DFT results

Q: What does GW (G0W0@HSE06) give for La4Y3AlO12 (space group P-1) (+2.4% biaxial strain in the (100) plane)?
A: The theoretical Eg^dir is 6.582 eV.

Task: estimate the DSH result for monoclinic C6Cl4O2 (space group P21/c) (under biaxial strain of +0.75% in the (001) plane).
Answer: theoretical Eg^dir 4.451 eV

Task: estimate the QSGW result for monoclinic Sn2Be2P3Sb (space group C2) (keeping the Be2Sn2P3As lattice).
Answer: theoretical Eg^dir 1.001 eV

Task: estimate the HSE06 result for Na2InScSe4 (space group I-4) (on the lattice of Na2InGaSe4).
Answer: theoretical Eg^dir 3.598 eV

Task: estimate the WC result for rhombohedral Zn4MgSSe4 (space group R3m) (under biaxial strain of -0.75% in the (10-10) plane).
Answer: theoretical Eg^dir 1.564 eV

Task: estimate the HSE06 result for rhombohedral SnMgBr6 (space group R-3).
Answer: theoretical Eg^dir 2.300 eV, isotropic shear modulus μ (Hill approximation) 14.78 GPa, Young's modulus (Voigt–Reuss–Hill average) 36.19 GPa, elastic constant C11 35.52 GPa, elastic constant C12 7.77 GPa and elastic constant C13 16.36 GPa

Q: What does BEEF-vdW give for monoclinic Zn3Sr3SeTeS4 (space group C2)?
A: The theoretical Eg^dir is 1.134 eV.

Task: estimate the evGW0@PBEsol result for orthorhombic CdCu2SiSe4 (space group Pmn21).
Answer: theoretical Eg^dir 1.153 eV and median optical transition energy E_med 5.289 eV

Q: What does rev-vdW-DF2 give for rhombohedral ZnS2C2O6F6 (space group R-3)?
A: The theoretical Eg^dir is 5.980 eV.

Task: estimate the DD-RSH-CAM result for alpha-KrF2 (space group I4/mmm) (pressure: 1 GPa).
Answer: theoretical Eg^dir 8.878 eV

Task: estimate the HSE06 result for trigonal LuLi2NaP2 (space group P-3m1).
Answer: theoretical Eg^dir 2.249 eV and orientationally averaged effective hole mass (harmonic average) 0.309 m_0

Q: What does HSE06+D3(BJ) give for La2CI2 (space group P-3m1) (on the lattice of Y2CI2)?
A: The theoretical Eg^dir is 0.580 eV.

Task: estimate the evGW@r2SCAN result for Y4C3 (space group I-43d) (at 3 GPa).
Answer: theoretical Eg^dir 0.792 eV

Task: estimate the HSE06 result for rhombohedral InCuSi2O6 (space group R3) (under biaxial strain of +0.5% in the (0001) plane).
Answer: theoretical Eg^dir 2.424 eV, total energy per atom referenced to zero strain 0.649 meV/atom and mean biaxial stress (tension positive) 2.479 GPa

Task: estimate the B1WC result for tetragonal SnGe2Si13 (space group P-42m).
Answer: theoretical Eg^dir 0.952 eV

Task: estimate the HSE06 result for monoclinic BaGe2O3 (space group C2/c) (pressure: 2 GPa).
Answer: theoretical Eg^dir 2.724 eV and median optical transition energy E_med 6.839 eV

Q: What does HSE06@PBE give for monoclinic Al2Ga4P3As3 (space group Pm) (+2.4% uniaxial deformation along [100])?
A: The theoretical Eg^dir is 1.896 eV.

Task: estimate the r2SCAN+D3(BJ) result for C6H4BrNO (space group P21/c) (at 4 GPa).
Answer: theoretical Eg^dir 2.760 eV

Task: estimate the DD-RSH-CAM result for monoclinic HfO2 (space group P21/c) (+4.5% shear strain between [010] and [001]).
Answer: theoretical Eg^dir 6.817 eV
Experimentally, unstrained HfO2 (monoclinic, P21/c) has a smallest direct gap of 5.61 eV (powder, 300 K, diffuse reflectance).

Q: What does GFN1-xTB (tight binding) give for a sheet of GaB3N2P2 (ΔL/L0 = +2% along the in-plane direction orthogonal to a shortest lattice vector, other dimensions clamped)?
A: The theoretical Eg^dir is 1.183 eV.

Task: estimate the PBEsol result for rhombohedral ZnMgO2 (space group R-3m).
Answer: theoretical Eg^dir 2.880 eV
Experimentally, ZnMgO2 (alloy, P63mc) has a band gap of 4.5 eV (film).

Q: What does HSE06+D3 give for triclinic PtHf3Se8 (space group P1) (under biaxial strain of -1% in the (001) plane)?
A: The theoretical Eg^dir is 1.139 eV, the total energy per atom referenced to zero strain is 1.218 meV/atom and the mean biaxial stress (tension positive) is -0.725 GPa.

Task: estimate the HSE06 result for InGaZnO4 (space group R3m) (+0.5% biaxial strain in the (10-10) plane).
Answer: theoretical Eg^dir 2.958 eV, total energy per atom referenced to zero strain 0.497 meV/atom and mean biaxial stress (tension positive) 1.297 GPa
Experimentally, unstrained InGaZnO4 (R-3m) has a band gap of 3.5 eV (single crystal).

Task: estimate the HSE06 result for rhombohedral W2Ba3O9 (space group R-3m).
Answer: theoretical Eg^dir 4.175 eV, isotropic shear modulus μ (Hill approximation) 58.00 GPa, Young's modulus (Voigt–Reuss–Hill average) 146.9 GPa, elastic constant C11 217.7 GPa, elastic constant C12 70.25 GPa and elastic constant C13 56.24 GPa